Calculated properties

According to r2SCAN, La2CuAu2 in C2/m has a bulk elastic modulus of 64 GPa.
According to Boltzmann equation in the hybrid HSE06, Y5CuTe4 in I4/m has a proportion of lattice thermal conductivity due to interband phonon tunnelling at 300 K (Boltzmann transport, HSE06) of 3.57 % and an average phonon linewidth-to-frequency ratio at 300 K from the Boltzmann transport equation with HSE06 of 1.18 %.
At the r2SCAN level, MgSnAsP in I2_12_12_1 shows an enthalpy of formation of -0.4 eV/atom.
At the r2SCAN, for the best-conducting or the mean polarisation level, Sc5S6 in C2/m shows a first plasmon energy Ep (best-conducting or mean polarisation) of 1.97 eV.
According to r2SCAN, In7Bi in Fm-3m has an enthalpy of formation of 0.0 eV/atom.
In experiments on Fe2B (I4/mcm), the formation enthalpy is -17 kcal/mol (298 K). At the revTPSS level, CuAl2-type Fe2B shows an enthalpy of formation of -0.4 eV/atom.
At the HSE06 with spin-orbit coupling where it matters, over all directions level, chalcopyrite MgSnAs2 in I-42d shows a conduction-band effective mass of 0.10 m0.
According to r2SCAN, Ba3SeO6 in R-3 has an enthalpy of formation of -2.2 eV/atom.
In experiments on NaH3Se2O6 (P21/c), the optical gap is 4.9 eV (single crystal, 298 K, approximate value, optical absorption edge). According to HSE06, NaH3Se2O6 in P2_1/c has a computed Eg (direct) of 5.76 eV.
At the r2SCAN level, ZrCuSn2 (113) in P4/nmm shows a work function of 4.3 eV.
At the r2SCAN level, Ta4CN3 in Pm-3m shows an enthalpy of formation of -0.9 eV/atom.
According to r2SCAN, HfZr3N2 in P-3m1 has a modulus of rigidity (G) of 80 GPa and a Young's modulus of 206 GPa.
At the strained cells' levels (r2SCAN, without spin-orbit coupling) level, InGeTe3 in R-3 (temperature: 600, bands: hse06, carriers: holes, doping: 19) shows a valence-band deformation potential of 1.7 eV.
According to r2SCAN+rVV10, ZnIn2Se4 in I-4 has an enthalpy of formation of -0.7 eV/atom.
At the HSEsol level, CdCN2 in R-3m shows an enthalpy of formation of 0.1 eV/atom.
Experiment gives LaOI (P4/nmm) a volume of 26.12 Å³/atom (diffraction). At the rev-vdW-DF2 level, LaOI in P4/nmm shows an average volume per atom of 26 A^3/atom.